- β-tin, biaxially strained by -0.8% in the (100) plane: MACE-MPA-0 (machine-learned potential) volume 28.2 Å³ per atom [lab value: unstrained Sn (I41/amd): volume 27.06 Å³/atom (298 K, diffraction)]
- trigonal potassium thorium iodide K2ThI6 [P-31m]: r²SCAN+D3(BJ) volume 48.6 Å³ per atom
- tetragonal intermetallic LaAuIn5 [P4/mmm]: DFT-LDA volume 23.9 Å³ per atom
- MoSiC2 [P3m1]: r²SCAN volume 11.5 Å³ per atom